With r2SCAN meta-GGA, we obtain for Cd5Hg2Se7 (R3m) a V/N of 29.1 A^3/atom. Calculations on Ag2HgZrS2Te2 (C2) with r2SCAN meta-GGA yield a V/N of 28.9 A^3/atom. Calculations on MnHg3Se4 (P-43m) (spins alternating (110) planes) with DFT (PBEsol) yield a V/N of 27.5 A^3/atom. Calculations on PNO2F6 (C2/m) with r2SCAN+D3(BJ) (remark: doubtful) yield a V/N of 11.3 A^3/atom. Calculations on C2H6Te6 (P21/c) with rVV10 yield a V/N of 21.7 A^3/atom. As measured, unstrained MgCu2SiSe4 (Pmn21) has a volume of 21.98 Å³/atom (293 K, diffraction). Calculations on wurtzite-stannite MgCu2SiSe4 (-0.5% uniaxial strain along [010]) with DFT (PBEsol) yield a V/N of 21.6 A^3/atom. Calculations on ordered Mo0.5W0.5Pt2Si3 (Pm) (-1% biaxial strain in the (001) plane) with PET-OMAD-S (machine-learned potential) yield a V/N of 14.4 A^3/atom. Calculations on ZrV2N (Cmmm) (at 10 GPa) with DFT (PBEsol) yield a V/N of 12.4 A^3/atom. With PET-OMat-S (machine-learned potential), we obtain for Zn4Hg2S5Se (P3m1) a V/N of 22.9 A^3/atom. With MACE-MPA-0 (machine-learned potential), we obtain for TaGe (F-43m) a V/N of 24.2 A^3/atom. Calculations on MoAsP (Pca21) with DFT (PBEsol) yield a V/N of 15.5 A^3/atom. With DFT-LDA, we obtain for SnTeSe4 (C2/m) (remark: doubtful: it relaxed to a cell whose proportions differ from the given one's by over 8%) a V/N of 24.7 A^3/atom. Calculations on Mg2PbCl6 (P-31m) (+3% biaxial strain in the (0001) plane) with HSE06 hybrid DFT yield a V/N of 26.0 A^3/atom. Calculations on GeNbF6 (Fm-3m) with SOGGA yield a V/N of 18.4 A^3/atom. With HSEsol, we obtain for SnPd4In (Cmmm) a V/N of 16.1 A^3/atom. With PET-OMat-S (machine-learned potential), we obtain for PdCu2Sn4 (R-3m) a V/N of 21.0 A^3/atom. Calculations on Ta2V2CrRh (Cm) with r2SCAN meta-GGA yield a V/N of 14.6 A^3/atom. With r2SCAN meta-GGA, we obtain for HfSnO4 (P-4m2) (at 12 GPa) a V/N of 10.6 A^3/atom. As measured, C2F6Hg2O6S2 (P-1) has a volume of 15.53 Å³/atom (diffraction). Calculations on C2F6Hg2O6S2 (P-1) with DFT-LDA yield a V/N of 13.5 A^3/atom. With rVV10, we obtain for Mo2Ta2S3Te5 (P3m1) a V/N of 24.0 A^3/atom. With DFT (PBEsol), we obtain for MnFePtCo (Imm2) (-1.2% uniaxial strain along [100]) a V/N of 11.8 A^3/atom. Calculations on Ag3CuSe2 (R32) with PET-OMAD-S (machine-learned potential) yield a V/N of 20.2 A^3/atom. When unstrained BiTe (Fm-3m) is measured, the volume is 33.85 Å³/atom (diffraction). Calculations on BiTe (Fm-3m) (-0.75% biaxial strain in the (001) plane) with r2SCAN+D3(BJ) yield a V/N of 32.7 A^3/atom. Calculations on Ti4NbC3N2 (R-3m) with SevenNet-0 (machine-learned potential) yield a V/N of 10.2 A^3/atom.